compound	symmetry	functional	average volume per atom [Å³ per atom]	experiment
Na2ZnSe2	#122	r2SCAN meta-GGA	22.9	-
In3AsSe3	#160	HSE06+D3	26.6	-
Ni3TlN	#221	DFT (PBEsol)	11.4	-
Be4B2C	#164	r2SCAN meta-GGA	6.9	-
GaAl2	#187	r2SCAN meta-GGA	16.3	-
LuAuPb	#186	r2SCAN meta-GGA	24.1	-
Pb2SiSe4	#62	r²SCAN+rVV10	27.8	Pb2SiSe4 (P21/c): volume = 27.97 Å³/atom (diffraction)
AcRhF6	#148	r2SCAN meta-GGA	12.8	-
ScAgGe	#186	BEEF-vdW	19.4	-
BaIn4	#139	r2SCAN meta-GGA	30.3	-
rubidium germanium bromide	#26	r²SCAN+rVV10	33.4	RbGeBr3 (Pna21): volume = 34.80 Å³/atom (diffraction)
Li4RuGe	#71	r2SCAN meta-GGA	13.8	-
K2Be2O3	#199	r²SCAN+rVV10	15.0	-
Ti2Ir2ZnSn2	I-42d	r2SCAN meta-GGA	17.4	-
Pb3InS3Br	#160	r²SCAN+rVV10	28.3	-
Sc2Bi	I4/mmm	DFT (PBE)	24.9	-
PtCuAl4	#123	r2SCAN meta-GGA	16.5	-
LiLaO(OH)2	#4	HSE06 hybrid DFT	11.5	-
Zr2TiMoSb2	P-4m2	r2SCAN meta-GGA	20.2	-
LaBiO3	#156	r2SCAN meta-GGA	16.2	-
Sn2SCl2	#43	r2SCAN meta-GGA	29.0	-
RbHTe	#160	r²SCAN+rVV10	33.5	-
sphalerite-type cadmium telluride	-	HSE06 hybrid DFT	35.5	volume = 34.01 Å³/atom (diffraction)
Rb2TiPdAs2	#115	r²SCAN+rVV10	25.6	-